Computed values

* orthorhombic Sr₂Ni₄Mg₃Zn₃ (Cmmm): OFR2 atomic volume 17.8 Å³ per atom
* tetragonal RbBe₄As₃ (P4/mmm): BEEF-vdW atomic volume 18.5 Å³ per atom
* monoclinic C₆H₄BCl₃N₂Se (C2/m), at 4.5 GPa: PET-OMAD-S+D3(BJ) (machine-learned potential) atomic volume 11.1 Å³ per atom [experiment: C6H4BCl3N2Se (C2/m) at ambient pressure: volume = 14.43 Å³/atom (296 K, diffraction)]
* tetragonal Ca₇Bi₃O₂ (I4/mmm), ε_biax = +0.8% in the (001) plane: r²SCAN atomic volume 25.3 Å³ per atom
* Ge5C (Fmmm): r²SCAN atomic volume 20.3 Å³ per atom
* trigonal Cr₂NbWN₄ (P3m1): r²SCAN atomic volume 11.2 Å³ per atom
* tetragonal FeCo₂Pt (P4/mmm): EAM (force field) atomic volume 11.9 Å³ per atom
* orthorhombic Cu₂Te (dicopper telluride) (Cmcm): rVV10 atomic volume 20.3 Å³ per atom
* cubic Cd₃PbTe₄ (Pm-3m): r²SCAN atomic volume 29.8 Å³ per atom
* monoclinic CoIrGe₂ (P2₁), -0.8% uniaxial deformation along [001]: r²SCAN atomic volume 13.8 Å³ per atom
* IrCo5Pt2 (Amm2): MACE-MPA-0 (machine-learned potential) atomic volume 12.7 Å³ per atom
* La2Ni3MnGe4 (P-4m2): PET-OMat-S (machine-learned potential) atomic volume 17.7 Å³ per atom
* cubic Y₃GeN (Pm-3m): PET-OMat-S (machine-learned potential) atomic volume 21.0 Å³ per atom
* Ti3ZrO8 (P-42m): r²SCAN atomic volume 10.2 Å³ per atom
* MgZrCuRh (P-42m): r²SCAN atomic volume 16.4 Å³ per atom
* rhombohedral K₂PdBr₆ (potassium hexabromopalladate) (R-3): BEEF-vdW atomic volume 33.3 Å³ per atom